DFT results

HSE run on bct silicon in No. 139, at 4 GPa finished: lattice constant a = 6.546 Å, lattice constant c = 3.794 Å, density = 2.295 g/cm³, mean distance to the nearest neighbour = 2.308 Å, shortest distance from Si to its first shell of neighbours = 2.308 Å, longest distance from Si to its first shell of neighbours = 2.344 Å; vs experimental value: Si (α) at ambient pressure: density 2.33 g/cm³ (298 K)
r²SCAN run on SrMg2N2 in No. 164, -1.5% uniaxial strain along [1-100] finished: lattice constant a = 3.573 Å, lattice constant c = 6.368 Å, density = 3.839 g/cm³, mean distance to the nearest neighbour = 2.253 Å, shortest distance from N to its first shell of neighbours = 2.137 Å, longest distance from N to its first shell of neighbours = 2.225 Å; vs experimental value: unstrained SrMg2N2 (P-3m1): a = 3.622, c = 6.359 Å
r²SCAN run on Al3P2Sb in I-4m2 finished: lattice constant a = 4.035 Å, lattice constant c = 17.09 Å, density = 3.158 g/cm³, mean distance to the nearest neighbour = 2.440 Å, shortest distance from Sb to its first shell of neighbours = 2.607 Å, longest distance from Sb to its first shell of neighbours = 2.607 Å
HSE run on Cs2TeI4 in No. 139 finished: lattice constant a = 8.687 Å, lattice constant c = 10.31 Å, density = 3.846 g/cm³, mean distance to the nearest neighbour = 3.268 Å
r²SCAN run on PdNiAgIn2 in No. 156 finished: lattice constant a = 4.370 Å, lattice constant c = 5.465 Å, density = 9.234 g/cm³, mean distance to the nearest neighbour = 2.651 Å, shortest distance from Ag to its first shell of neighbours = 2.724 Å, longest distance from Ag to its first shell of neighbours = 2.999 Å
r²SCAN run on Cu2InAlSe4 in I-42m finished: lattice constant a = 5.694 Å, lattice constant c = 11.35 Å, density = 5.277 g/cm³, mean distance to the nearest neighbour = 2.439 Å
r²SCAN run on RbBaSb in No. 129 finished: lattice constant a = 6.012 Å, lattice constant c = 8.552 Å, density = 3.701 g/cm³, mean distance to the nearest neighbour = 3.640 Å
GGA-PBEsol run on SnGeSTe in No. 6, +0.5% biaxial strain in the (100) plane finished: lattice constant a = 4.540 Å, lattice constant b = 4.086 Å, lattice constant c = 5.876 Å, density = 5.356 g/cm³, mean distance to the nearest neighbour = 2.674 Å, shortest distance from Sn to its first shell of neighbours = 2.693 Å